First-principles data

Formula	Symmetry	System	experiment	Method	Remark	Result
BaCaOS	Cmcm	-	-	DFT (PBEsol)	-	average electron effective mass 0.66 m_0
2D layered caesium antimony iodide	-	+0.8% (0001) biaxial strain	unstrained Cs3Sb2I9 (layered perovskite, P-3m1): band gap = 2.05 eV	HSE06@PBE	-	theoretical band gap E_g 2.03 eV
GeS	R3m	-0.75% biaxial strain in the (0001) plane	unstrained GeS (orthorhombic, Pnma): band gap = 1.8 eV	GW (G0W0 from PBE)	doubtful: the step to a band edge, which was taken from another method's bands, may not hold here	theoretical band gap E_g 0.25 eV
RhPt	No. 123	(110) plane strained biaxially by +1.6%, remaining dimensions unchanged	-	PW91	-	N(E) within ~0.2 eV of E_F 1.820 states/eV per atom
RuCoNiAl	F-43m	-	-	DFT (PBEsol)	without LO-TO splitting	top zone-centre optical mode 348 1/cm
iron trigallide	No. 136	(001) plane strained biaxially by +2.4%, remaining dimensions unchanged	-	LAK	-	hole effective mass m_h* harmonically averaged over directions 1.584 m_0
InAlSn2O6	R3	-	-	DFT-LDA	-	average electron effective mass 1.46 m_0
gamma-gallium monoselenide	-	-	band gap = 2.0 eV	PBE+D3(BJ)	-	theoretical lowest direct bandgap 0.804 eV
NdInOS	No. 129	-	-	DFT (PBEsol)	-	calculated density 6.513 g/cc; nearest-neighbor distance averaged over all atoms 2.623 Å; unit cell dimension a 3.939 Å; c-axis lattice parameter 10.09 Å; ⟨d_NN⟩ (In site, 8-fold coordination) 2.966 Å
tetragonal perovskite lead titanium oxide	-	-	-	SCAN	-	theoretical lowest direct bandgap 2.524 eV
MnCo3PtNi3	No. 115	-	-	MACE-MPA-0 (machine-learned potential)	-	ΔH_f -0.03 eV per atom
ordered Ga1.5Al0.5O3	No. 8	uniaxial strain ε = +3% along [001]	-	CHGNet 0.3.0 (machine-learned potential)	-	E(ε) − E(0) 4.864 meV atom⁻¹; uniaxial stress (tension positive) 4.815 GPa
ordered Ga0.75Al0.25P0.5Sb0.5	No. 156	constrained to the Ga3AlP2As2 lattice	-	DFT (PBEsol)	-	nearest-neighbor distance averaged over all atoms 2.367 Å; ⟨d_NN⟩ (Sb site, 4-fold coordination) 2.491 Å
GaAlN2	P3m1	+0.8% biaxial strain in the (0001) plane	-	DFT (r2SCAN)	-	unit cell dimension a 3.172 Å; c-axis lattice parameter 15.21 Å; calculated density 4.689 g/cc; nearest-neighbor distance averaged over all atoms 1.915 Å; shortest Al–neighbor distance in the first coordination shell 1.894 Å; distance from Al to its farthest first-shell neighbor 1.919 Å
ordered W0.5Mo0.5S2	-	ultrathin sheet	-	DFT (PBEsol)	-	conduction band minimum below the vacuum level 4.04 eV
ordered Hf0.25Zr0.75S2	No. 111	-	-	SevenNet-0 (machine-learned potential)	doubtful: the cell is unstable against strain in DFT	B_0 121 GPa
B2 CoFe	No. 221	at 3 GPa	CoFe (Pm-3m) at ambient pressure: volume = 11.66 Å³/atom (diffraction)	DFT-LDA	-	cell volume per atom 10.4 Å³/atom
cubic SrHfO3	Pm-3m	-	-	SevenNet-0 (machine-learned potential)	-	lowest q = 0 optical phonon frequency ν_opt (minus sign if imaginary) -29.06 1/cm
lead(II) selenate	No. 15	-	-	SevenNet-l3i5 (machine-learned potential)	-	lowest q = 0 optical phonon frequency ν_opt (minus sign if imaginary) -77.82 1/cm
TaNbO5	No. 25	-1% (001) biaxial strain	-	DFT (PBEsol)	-	theoretical band gap E_g 1.49 eV
γ-InSe	R3m	+1% biaxial strain in the (0001) plane	-	r2SCAN+rVV10	-	lowest q = 0 optical phonon frequency ν_opt (minus sign if imaginary) 40.51 1/cm
Cr3Fe2PdO8	C2/m	-	-	DFT (r2SCAN)	-	net magnetic moment μ 1.14 μ_B/atom
V2SbAsS6	No. 8	constrained to the V2PAsS6 lattice	-	PBE+D3(BJ)	-	N(E) within ~0.2 eV of E_F 0.509 states/eV per atom; spin polarization around the Fermi energy 97.80 %; maximum site-projected spin moment 1.756 μ_B
Mg2Zn3S4Se	R3m	on the lattice of Cd2Zn3S4Se	-	DFT (r2SCAN)	-	lowest q = 0 optical phonon frequency ν_opt (minus sign if imaginary) 41.61 1/cm; mean high-frequency relative permittivity 4.888; polarization-averaged long-wavelength refractive index 2.211